Calculations on TiWTaC₃ (No. 15) with GGA-PBEsol yield a N(E) within ~0.4 eV of E_F of 0.356 states/eV per atom and an energy relative to the ordered Imm2 structure of -0.649 meV/atom. Calculations on calcite CaCO3 (R-3c) (-0.8% biaxial strain in the (0001) plane) with r2SCAN+D4 yield a cell volume per atom of 12.2 Å³ per atom. Experiment gives unstrained CaCO3 (R-3c) a volume of 12.27 Å³/atom (diffraction). With PBE+D3(BJ), we obtain for ordered GaTe₀.₁₂₅Se₀.₈₇₅ (No. 156) ((0001)-plane biaxial strain: -0.8%) a cell volume per atom of 25.0 Å³ per atom. Calculations on ZrSi2N4 (Cc) with HSE06@PBE yield a calculated direct band gap of 3.260 eV. With PET-OMAD-S (machine-learned potential), we obtain for Na3LiBr4 (P-43m) a bulk elastic modulus of 15 GPa. Calculations on PdHgPb₄ (No. 97) (uniaxial strain ∥ [001]: +1%) with GGA-PBE yield a N(E) within ~0.2 eV of E_F of 0.417 states/eV per atom, an elastic strain energy of 0.323 meV/atom and a σ (uniaxial, tension positive) of 0.412 GPa. With GGA-PBEsol, we obtain for delta-AuSn (No. 194) ((112̄0) in-plane biaxial strain of -4.5%, no out-of-plane cell relaxation) (remark: without LO-TO splitting) a highest phonon wavenumber at q = 0 (without LO–TO splitting) of 218 cm^-1. With GGA-PBE, we obtain for PtCuAl₂ (No. 99) (with the lattice vectors of NiCuAl₂) a N(E) within ~0.2 eV of E_F of 0.243 states/eV per atom and a mean carrier speed at the Fermi energy of 8.281 10⁵ m/s. Calculations on MnSe2O6 (P21/c) with r2SCAN meta-GGA yield a magnetization M of 0.33 Bohr magnetons per atom. With GGA-PBE, we obtain for PtCoOSe (No. 160) (uniaxial strain ∥ [112̄0]: +1.5%) (remark: doubtful) a N(E) within ~0.2 eV of E_F of 0.450 states/eV per atom. Calculations on a sheet of HfSnSe2S2 (-1.6% uniaxial strain in its plane, at right angles to a shortest lattice vector) with GGA-PBE (remark: doubtful) yield an E_vac − E_F of 6.01 eV. With GGA-PBE, we obtain for MnSnS₂ (No. 12) a maximum local spin moment of 4.223 μ_B. With GGA-PBE, we obtain for ZnTiCO (R3m) (+1.5% biaxial strain in the (10-10) plane) a cell volume per atom of 13.1 Å³ per atom. With PET-OMat-S (machine-learned potential), we obtain for TaNbRu₅Pt (No. 25) a bulk elastic modulus of 256 GPa. Calculations on Mn₂Te₃ (No. 167) ((0001)-plane biaxial strain: +1.6%) with GGA-PBEsol yield a lattice constant a of 6.766 Å, a ρ of 7.274 g cm⁻³, an average nearest-neighbor distance ⟨d_NN⟩ of 2.652 Å and a shortest Te–X distance (X in the first shell) of 2.652 Å. Calculations on Ba₂LaRu₃O₉ (No. 164) with DFT-LDA yield a formation enthalpy of -2.26 eV/atom. Calculations on Ba₂BiNbO₆ (No. 123) (external pressure of 4 GPa) with GGA-PBE yield a cell volume per atom of 15.7 Å³ per atom. With GGA-PBEsol, we obtain for Pt₂Ru₂GeSi (No. 160) a calculated band gap of 0.00 eV. Calculations on ZnSc2O4 (Fd-3m) with DFT-LDA yield a calculated direct band gap of 2.939 eV. Calculations on ferroelectric LiNbO₃ (No. 161) with GGA-PBEsol yield a static dielectric constant ε_0 of 38.3. In the lab, it shows a static permittivity of 28 (single crystal, 298 K, component along modulating field). Calculations on Sr2HfTiO6 (Amm2) (-1.5% biaxial strain in the (001) plane) with r2SCAN meta-GGA yield a cell volume per atom of 12.9 Å³ per atom. With AM05, we obtain for YGaPb (No. 189) (remark: doubtful: it includes the strain energy of another functional's geometry) a formation enthalpy of -0.41 eV/atom. Calculations on Li₃NbS₄ (No. 215) ((001)-plane biaxial strain: +2.25%) with optB88-vdW (remark: without LO-TO splitting) yield a highest phonon wavenumber at q = 0 (without LO–TO splitting) of 479 cm^-1. Calculations on CoNiSe2 (P-3m1) with WC yield a calculated band gap of 0.00 eV. Calculations on SrZrO₃ (No. 63) ((001)-plane biaxial strain: -0.75%) with rigid-ion Morse (force field) yield a cell volume per atom of 13.9 Å³ per atom. In the lab, unstrained SrZrO3 (Pnma) shows a volume of 13.79 Å³/atom (diffraction). Calculations on BaHfTi₂O₇ (No. 74) with GGA-PBEsol yield a conduction-band effective mass of 1.02 m_0. Calculations on chalcopyrite BeSiN₂ (uniaxial strain ∥ [001]: -1.6%) with GGA-PBEsol yield an average lateral strain of 0.512 %. With PET-OMat-S (machine-learned potential), we obtain for Ruddlesden-Popper Sr₃Fe₂O₆ ((110)-plane biaxial strain: -1.2%) a cell volume per atom of 14.1 Å³ per atom. Calculations on BaCaC2O6 (R-3m) with MACE-MPA-0 (machine-learned potential) yield a formation enthalpy of -2.43 eV/atom. Calculations on SnO₂ (No. 87) with SCAN (remark: doubtful: it includes the strain energy of another functional's geometry) yield a formation enthalpy of -1.82 eV/atom. In the lab, SnO2 (P42/mnm) shows a formation enthalpy of -579 kJ/mol, or -2 eV/atom (298 K). Calculations on W₂MoSe₉ (No. 65) with WC yield a lowest Γ-point phonon frequency excluding acoustic modes (imaginary reported as negative) of -97.21 cm^-1. With DFT-LDA, we obtain for TiSiN₂O (No. 9) (remark: doubtful: it includes the strain energy of another functional's geometry) a formation enthalpy of -2.11 eV/atom.